First-principles data

trirutile Ta2ZnO6, substitutional Mo on the Zn site, 1 out of 4 | DFT (r2SCAN) (remark: doubtful: two programs disagree under PBEsol) | largest single-site spin moment (m_max): 1.383 Bohr magnetons
ThCr2Si2-type Co2RbSe2, (101) face, 11.0 Å thick | HSE03 | largest single-site spin moment (m_max): 2.368 Bohr magnetons
Mo4AlS8 (molybdenum aluminum sulfide) (I-4m2), (001) face, 4.8 Å thick | r²SCAN+D3(BJ) | largest single-site spin moment (m_max): 0.198 Bohr magnetons
Cr2InCl6 (chromium indium chloride) (P-31m) | hybrid DFT (HSE06) | largest single-site spin moment (m_max): 3.399 Bohr magnetons
InCrO3 (Pnma), (100) surface, 10.7 Å film | HISS (remark: not the ground state) | largest single-site spin moment (m_max): 2.597 Bohr magnetons
FeSO4 (Pmn21) | HISS (remark: not the ground state) | largest single-site spin moment (m_max): 3.633 Bohr magnetons [experimental value: FeSO4 (orthorhombic, Cmcm): ordered moment = 4.1 μB (for Fe, 4.2 K)]
Hf2ZrCr2N5 (hafnium zirconium chromium nitride) (R-3m) | hybrid DFT (HSE06) | largest single-site spin moment (m_max): 2.482 Bohr magnetons
MgSiO3 ilmenite, substitutional Hf on the Mg site, 1 out of 14 | DD-r²SCANH (remark: doubtful: differences from other cells or methods may come from unequal k-meshes, smearings or other settings) | largest single-site spin moment (m_max): 1.383 Bohr magnetons
K2IrO4 (potassium iridium oxide) (C2/m) | DFT (r2SCAN) (remark: doubtful: differences from other cells or methods may come from unequal k-meshes, smearings or other settings) | largest single-site spin moment (m_max): 0.410 Bohr magnetons
Cs2TlTiBr6 (cesium thallium titanium bromide) (I4/mmm) | DFT (r2SCAN) | largest single-site spin moment (m_max): 0.899 Bohr magnetons
Co4NiAg3 intermetallic (Cmmm) | hybrid DFT (HSE06) | largest single-site spin moment (m_max): 2.228 Bohr magnetons
Cu3Mo2O9 (copper molybdenum oxide) (P-1) | vdW-DF-cx (remark: doubtful: the moment doesn't fit the electron count, so bands are partly filled on this k-mesh) | largest single-site spin moment (m_max): 0.363 Bohr magnetons [experimental value: Cu3Mo2O9 (monoclinic P2_1/m, P21/m): ordered moment = 0.69 μB (for Cu, 1.6 K, neutron powder diffraction)]
MgFeF4 (C2/c) | BEEF-vdW | largest single-site spin moment (m_max): 3.677 Bohr magnetons
fluorite-type AmO2 | mBEEF | largest single-site spin moment (m_max): 5.381 Bohr magnetons
Li2NiO2 (lithium nickel oxide) (P-3m1), (0001) face, 9.9 Å thick | DFT (PBEsol) | largest single-site spin moment (m_max): 1.512 Bohr magnetons
Cr2HfVN4 (chromium hafnium vanadium nitride) (R3m), (11-20) face, 4.5 Å thick | DFT (r2SCAN) (remark: doubtful) | largest single-site spin moment (m_max): 3.099 Bohr magnetons